DFT results

Rb2KVI6 (R-3) by r2SCAN+U+rVV10 -> mean atomic volume 42 A^3/atom
Ti<sub>2</sub>Mn<sub>3</sub>Si (P6<sub>3</sub>/mmc) by r2SCAN -> mean atomic volume 14 A^3/atom
Au (Im-3m) by r2SCAN -> mean atomic volume 18 A^3/atom; vs experiment: Au (Fm-3m): volume = 16.96 Å³/atom (diffraction)
Mg<sub>17</sub>Al<sub>11</sub>Ge (Cm) by r2SCAN -> mean atomic volume 20 A^3/atom
CaPt<sub>2</sub>B (P6<sub>2</sub>22) by r2SCAN -> mean atomic volume 16 A^3/atom
AgIBr<sub>5</sub> (P-1) by r2SCAN+rVV10 -> mean atomic volume 34 A^3/atom
La6BiSb2Se3 (C2/m) by r2SCAN+rVV10 -> mean atomic volume 32 A^3/atom
C<sub>16</sub>H<sub>22</sub>Cl<sub>6</sub>F<sub>2</sub>N<sub>2</sub>Sn (P-1) by r2SCAN+rVV10 -> mean atomic volume 11 A^3/atom; vs experiment: volume = 11.93 Å³/atom (293 K, diffraction)
PuP<sub>2</sub>IO<sub>8</sub> (C2/m) by r2SCAN+U -> mean atomic volume 19 A^3/atom
Sr<sub>6</sub>Ge<sub>5</sub>N<sub>2</sub> (Pmmn) by r2SCAN -> mean atomic volume 25 A^3/atom
InNbOCl<sub>4</sub> (C2) by r2SCAN+rVV10 -> mean atomic volume 24 A^3/atom
C<sub>10</sub>H<sub>6</sub>F<sub>2</sub>N<sub>4</sub> (P-1) by r2SCAN+rVV10 -> mean atomic volume 10 A^3/atom; vs experiment: volume = 10.78 Å³/atom (293 K, diffraction)
RbHgAuS<sub>2</sub> (P2/c) by r2SCAN+rVV10 -> mean atomic volume 27 A^3/atom
BaLu<sub>2</sub>Si<sub>3</sub>O<sub>10</sub> (P2<sub>1</sub>/m) by r2SCAN -> mean atomic volume 13 A^3/atom
ordered Ba<sub>2</sub>SeI<sub>0.5</sub>Br<sub>0.5</sub> (P2/m) by r2SCAN+rVV10 -> mean atomic volume 37 A^3/atom
Hf<sub>2</sub>BiSb (P4mm) by r2SCAN -> mean atomic volume 25 A^3/atom
Sr<sub>2</sub>YPdO<sub>6</sub> (Fm-3m) by r2SCAN -> mean atomic volume 14 A^3/atom
KPmO<sub>2</sub> (R-3m) by r2SCAN -> mean atomic volume 17 A^3/atom
LaCuPF (P4/nmm) by r2SCAN -> mean atomic volume 16 A^3/atom
Zr<sub>6</sub>PTe<sub>2</sub> (P-62m) by r2SCAN -> mean atomic volume 21 A^3/atom
BaMnS<sub>3</sub> (C2/c) by r2SCAN -> mean atomic volume 22 A^3/atom
BaCoAm2S5 (I4/mcm) by r2SCAN -> mean atomic volume 23 A^3/atom
MoFeRuZn (F-43m) by r2SCAN -> mean atomic volume 14 A^3/atom
Zr<sub>2</sub>TiN (Immm) by r2SCAN -> mean atomic volume 17 A^3/atom